Simulation summary

* Ag2I4S (I4/m): r²SCAN+D3(BJ)-ATM E_f -0.26 eV/atom
* BeCd3S4 (P-43m), (001) in-plane biaxial strain of +1%: DFT-r2SCAN static k value 9.1
* zinc-blende BeO: DFT-r2SCAN (remark: without LO-TO splitting) highest Γ-point phonon frequency 701 1/cm [measured: BeO (bromellite, P63mc): highest zone-centre phonon 1097 cm⁻¹ (Raman)]
* Cu2SrTe2 (I4/mmm): DFT-PBEsol mean atomic volume 23.5 Å3/atom
* Au2InAl3 (P-4m2): DFT-r2SCAN DOS near E_F (about ±0.2 eV) 0.279 states/eV per atom, unscreened plasma energy averaged over polarisation directions 7.451 eV, ħω_p,ab 7.568 eV, c-axis unscreened plasma energy 7.211 eV, bulk resistivity × MFP, directional mean 11.01 10⁻¹⁶ Ω m², ρλ figure of merit for basal-plane transport 10.79 10⁻¹⁶ Ω m²
* CsLiTiF6 (P312): DFT-PBEsol lowest ω_opt(Γ) (< 0 if imaginary) 48.62 1/cm, mean clamped-ion dielectric constant 2.193, static refractive index n(0) averaged over directions 1.481, linear birefringence (e-ray index minus o-ray index) 0.004
* Cd4SeTe4Zn (R3m): PET-OMat-S (machine-learned potential) lowest ω_opt(Γ) (< 0 if imaginary) 21.39 1/cm
* Ag2Au3Cu (C2/m), uniaxial ε_[010] = +3%, ε_⊥ = 0: EAM (force field) lowest ω_opt(Γ) (< 0 if imaginary) 65.66 1/cm
* Ag2CuF6Ga (C2/m): r²SCAN+D4 E_f -1.88 eV/atom
* ordered Zr0.75Hf0.25Zn (P4/mmm): DFT-HSE06 mean atomic volume 18.4 Å3/atom
* AuZn (Pnma): DFT-PBEsol ρ 13.44 g cm⁻³, ⟨d_NN⟩ 2.617 Å, a-axis lattice constant 6.025 Å, b-axis length 3.138 Å, c-axis lattice parameter 6.857 Å, mean Zn-site bond distance (CN = 8) 2.647 Å
* CN3RuTa3 (Pm): AM05 DOS near E_F (about ±0.2 eV) 0.200 states/eV per atom
* Hf2S3Se3V (P3m1): DFT-HSE06 magnetization M 0.11 μB per atom
* Cr2MnZr (F-43m): optB88-vdW mean atomic volume 13.5 Å3/atom
* CsMgN3O6 (R3): DFT-PBEsol G_Hill 15.69 GPa, aggregate Young's modulus Y (VRH) 40.27 GPa, stiffness matrix element C11 50.84 GPa, stiffness matrix element C12 19.40 GPa, stiffness matrix element C13 19.07 GPa
* CoErSi (P4/nmm): DFT-PBEsol magnetization M 0.86 μB per atom
* At3Cd (C2): PET-MAD-S 1.6 (machine-learned potential) (remark: without LO-TO splitting) highest Γ-point phonon frequency 131 1/cm
* ordered In0.5Al0.5N (R3m), (10-10) in-plane biaxial strain of +1.6%: PET-OMat-S (machine-learned potential) mean atomic volume 13.5 Å3/atom
* A-type O3Y2 (P-3m1): DFT-PBEsol (remark: without LO-TO splitting) highest Γ-point phonon frequency 504 1/cm [measured: O3Y2 (Ia-3): highest zone-centre phonon 592 cm⁻¹ (powder, Raman)]
* CdMg2O3 (P-3m1), (10-10) in-plane biaxial strain of +0.8%: mBEEF E_strain 1.201 meV atom⁻¹, avg. in-plane stress (+ = tension) 2.540 GPa
* LaNiGe3 (I4mm): DFT-r2SCAN (remark: without LO-TO splitting) highest Γ-point phonon frequency 243 1/cm
* As3In6NP2 (P3m1), (0001) in-plane biaxial strain of -2%: DFT-HSE06 computed band gap 0.00 eV
* Ti4S3O3 (C2): DFT-r2SCAN (remark: doubtful) mean atomic volume 14.7 Å3/atom
* AlCuHg2S4 (I-4): PET-MAD-S 1.6 (machine-learned potential) lowest ω_opt(Γ) (< 0 if imaginary) 34.35 1/cm, lattice thermal conductivity at 300 K, averaged over x, y and z 0.607 W m-1 K-1, κ_lat ⊥ c at 300 K 0.633 W m-1 K-1, κ_ph ∥ c at 300 K 0.555 W m-1 K-1, average κ_L at 300 K (isotopically pure) 0.608 W m-1 K-1
* Ta2W3Mo4 (P-3m1): DFT-HSE06 (remark: doubtful: it includes the strain energy of another functional's geometry) E_f -0.14 eV/atom
* SnSi3C6 (Cm), at 10 GPa: DFT-r2SCAN a-axis lattice constant 17.04 Å, b-axis length 2.806 Å, c-axis lattice parameter 4.301 Å, ρ 4.590 g cm⁻³, ⟨d_NN⟩ 1.720 Å, mean Sn-site bond distance (CN = 4) 2.431 Å
* Ti4ZnInP2 (P-6m2): DFT-PBEsol bulk modulus B_0 108 GPa
* NiRbSe2 (I-4m2): r²SCAN+rVV10 DOS near E_F (about ±0.2 eV) 0.664 states/eV per atom, ⟨v_F⟩ 4.166 10⁵ m/s
* AgO3Se (P21/m): HISS computed E_g (direct) 2.736 eV
* AlLuO8Ta2 (Imm2): DFT-r2SCAN mean atomic volume 11.6 Å3/atom
* KScTe2 (P-3m1): DFT-PBEsol E_f -1.23 eV/atom
* beta-Ge3N4, 5 GPa: DFT-r2SCAN lowest ω_opt(Γ) (< 0 if imaginary) 112.8 1/cm, mean clamped-ion dielectric constant 4.689, static refractive index n(0) averaged over directions 2.166, linear birefringence (e-ray index minus o-ray index) 0.033 [measured: Ge3N4 (Fd-3m) at ambient pressure: refractive index 2.4 (Brillouin scattering combined with laser ultrasonics)]